DFT results

r²SCAN predicts that rock-salt NaBr(001) (14.8 Å thick film) (remark: doubtful: it includes the strain energy of another functional's geometry) has a surface energy of 0.2 J m⁻². Experiment gives it a surface energy of 0.178 J/m² ((001) face, extrapolated to 0 K, cleavage or contact angle). GGA-PBEsol gives a neutral Cr vacancy in MnCr2O4 [I41md] (28-atom cell) a mean outward NN displacement Δr around the defect of 0.196 Å and a maximum atomic displacement in the host lattice of 0.257 Å. rev-vdW-DF2 predicts that 1T-PtSe2 [P-3m1] has a V/N of 21 Å^3/atom. Measurements on it find a volume of 20.18 Å³/atom (diffraction). PBEsol+D3(BJ) gives a (111)-oriented film of ZnLi (ca. 11 Å thick) a DOS near EF (about ±0.2 eV) of 0.371 states/eV per atom. PBE+D3(BJ) gives trigonal W2Se3Te [P3m1] a lattice parameter a of 3.333 Å and a unit-cell edge length c of 13.03 Å. GGA-PBE gives trigonal SnSi3(11-20) [P3m1] (hydrogen-terminated film, 6.1 Å thick) a CBM depth below vacuum of 3.2 eV. GGA-PBEsol predicts that neutral Vac_As (site 6 of 8) in monoclinic AlGaAs2 [Cm] (supercell size: 32 atoms) has a mean outward NN displacement Δr around the defect of -0.190 Å and a maximum atomic displacement in the host lattice of 0.611 Å. GGA-PBEsol gives monoclinic Ni4Si3Ge [Pm] a DOS near EF (about ±0.4 eV) of 0.282 states/eV per atom. HSE06 gives an isolated sheet of BiSb3Te6 a computed bandgap energy of 1.1 eV. SevenNet-0 (machine-learned potential) gives Ag4GeCS6 [Cm] a V/N of 24 Å^3/atom. SCAN predicts that an isolated sheet of rhombohedral GaInS2 [R3m] (thickness 1 layer) has a directional harmonic mean hole mass ⟨1/mh*⟩⁻¹ of 3.375 mₑ. GGA-PBE gives neutral H_i in β′-MoO3 [P2_1/c] (supercell size: 32 atoms) (remark: doubtful) a computed largest energy gap near the Fermi level of 1.020 eV. Experiment gives undoped MoO3 (orthorhombic alpha-MoO3, Pnma) a band gap of 3.2 eV. PET-OMat-S (machine-learned potential) predicts that neutral N_i in willemite-II Si3N4 (supercell of 28 atoms, under silicon-rich conditions) has a defect formation energy of 6.6 eV. PBEsol+D3(BJ) gives orthorhombic InLiSe2 [Pna2_1] a computed bandgap energy of 1.5 eV. Experimentally, it has a band gap of 2.85 eV. GGA-PBEsol predicts that trigonal AlYN2 [P3m1] has a V/N of 14 Å^3/atom. GGA-PBE gives monoclinic Ni8PtPdCo4 [P2/m] a net spin moment of 0.9 μB/atom.